Computed values

PBEsol run on Mn [R-3m], at 5 GPa finished: theoretical band gap = 0.00 eV [experiment: Mn (P4132) at ambient pressure: band gap = 0 eV (a metal, no gap)]
HISS run on Ba2MgIn3 [Cm], +1.5% biaxial strain in the (001) plane finished: theoretical band gap = 0.00 eV
MS1 run on NiPtGe [F-43m] finished: theoretical band gap = 0.00 eV
RS-DDH run on α-WO3 [P4/nmm], -1.2% (100) biaxial strain finished: theoretical band gap = 1.93 eV [experiment: unstrained WO3 (P21/c): band gap = 2.7 eV]
PBEsol+SOC run on Co2GaGe [Fm-3m] finished: theoretical band gap = 0.00 eV
optB88-vdW run on Au4H4SeS3 [Cm], -0.8% (100) biaxial strain finished: theoretical band gap = 1.75 eV
HISS+SOC run on Ta2Ag [P4/nmm], on the lattice of Ta2Pd finished: theoretical band gap = 0.00 eV
LDA run on BiIn2SbTe6 [Pm], +3% biaxial strain in the (001) plane (remark: doubtful: the gap is so narrow that the bands may be crossed or inverted) finished: theoretical band gap = 0.11 eV
HSE06 run on ordered Mg0.5Zn0.5S0.75Te0.25 [R3m] finished: theoretical band gap = 1.24 eV
HSE06 run on Mg4SnS3Se2 [Imm2] finished: theoretical band gap = 1.25 eV
LDA run on MgCd2S2Se [Imm2] finished: theoretical band gap = 1.34 eV
HSE06 run on Ca3Ga2O6 [I4/mmm], at 3 GPa finished: theoretical band gap = 3.42 eV
r2SCAN run on CsLiSnBr4Cl2 [C2], -1% (001) biaxial strain finished: theoretical band gap = 2.65 eV
r2SCAN run on PtNiGe2Si2 [R-3m], +2.4% uniaxial strain along [0001] finished: theoretical band gap = 0.00 eV
HSE06 run on RbHS [Cmcm], pressurized to 3 GPa finished: theoretical band gap = 4.41 eV
HISS run on ordered Ba0.25Sr0.5Ca0.25Te [P2/m], +0.5% (100) biaxial strain finished: theoretical band gap = 2.65 eV
optB88-vdW run on galena (PbS), [110] axis strained by +1%, remaining dimensions unchanged finished: theoretical band gap = 0.57 eV [experiment: unstrained PbS (cubic, Fm-3m): band gap = 0.41 eV (298 K)]
HSE03 run on Ta2TiAlN2 [P4/nmm] finished: theoretical band gap = 0.00 eV
PBEsol run on Fe2In3 [P-3m1] finished: theoretical band gap = 0.00 eV
HISS+SOC run on ordered PbSi1.5Ge2.5 [R3m] finished: theoretical band gap = 0.00 eV
HSE03 run on ordered Zr2Se0.5S0.5 [P-6m2] finished: theoretical band gap = 0.00 eV
HSE06 run on AlPS3Se [P1] finished: theoretical band gap = 3.03 eV
BEEF-vdW run on L12 TaRh3 finished: theoretical band gap = 0.00 eV
mBJ run on AgIn2PSe2 [I-4m2] finished: theoretical band gap = 0.94 eV
HISS run on ordered YScSe1.5S0.5 [Pm], -3% biaxial strain in (001), no Poisson relaxation finished: theoretical band gap = 0.00 eV
HSE06 run on YLu5WO12 [P1] finished: theoretical band gap = 4.37 eV
DD-RSH-CAM run on LiAgO2 [C2/m] finished: theoretical band gap = 2.74 eV
r2SCAN run on ordered ZnS0.25Se0.25Te0.5 [Cm], -1.5% [010] uniaxial strain finished: theoretical band gap = 0.83 eV
HSE06 run on Na2PbSnCl6 [R3] finished: theoretical band gap = 4.16 eV
HSE06 run on BaAl2ZrO6 [P-3m1] finished: theoretical band gap = 3.72 eV
HSE06 run on SrBi2Se6 [P-31m] finished: theoretical band gap = 0.00 eV
RS-DDH run on KTaO3 [Cmmm] finished: theoretical band gap = 4.15 eV [experiment: KTaO3 (perovskite, Pm-3m): band gap = 3.6 eV]